Computed values

Task: estimate the r2SCAN result for Th3Cu4Ge4 in Immm.
Answer: volume 19.1 Å³/atom

Task: estimate the r2SCAN result for GdRb4Cs3O5 in P1, no. 1.
Answer: volume 26.3 Å³/atom

Q: What does r²SCAN+rVV10 give for WAu2Te4 in I-42m, no. 121?
A: The volume is 30.1 Å³/atom.

Q: What does r²SCAN+rVV10 give for LuLiRb2Cl6 in I4/m, no. 87?
A: The volume is 26.3 Å³/atom.

Q: What does r2SCAN give for Tb5Al4C6H2 in R3m, no. 160?
A: The volume is 13.7 Å³/atom.

Task: estimate the r²SCAN+rVV10 result for PbSi2O5 in Pmn21.
Answer: volume 14.3 Å³/atom

Measurements on CuSc (Pm-3m) find a volume of 17.26 Å³/atom (diffraction).
Q: What does r2SCAN give for B2 CuSc in Pm-3m, no. 221?
A: The volume is 16.9 Å³/atom.

Task: estimate the r2SCAN result for Sn3Ir3B in P-62m, no. 189.
Answer: volume 17.2 Å³/atom

Task: estimate the r2SCAN result for CdNd8S9F8 in I4/mmm, no. 139.
Answer: volume 18.3 Å³/atom

Experiment gives Li3PO4 (Pnma) a volume of 9.89 Å³/atom (diffraction).
Q: What does r²SCAN+rVV10 give for Li3PO4 in P63mc, no. 186?
A: The volume is 9.5 Å³/atom.

In the lab, Bi2WO6 (Pca21) shows a volume of 13.55 Å³/atom (diffraction).
Q: What does r2SCAN give for Bi2WO6 in Pca21?
A: The volume is 13.9 Å³/atom.

Task: estimate the r2SCAN result for Li2CsH3 in Cmcm, no. 63.
Answer: volume 18.3 Å³/atom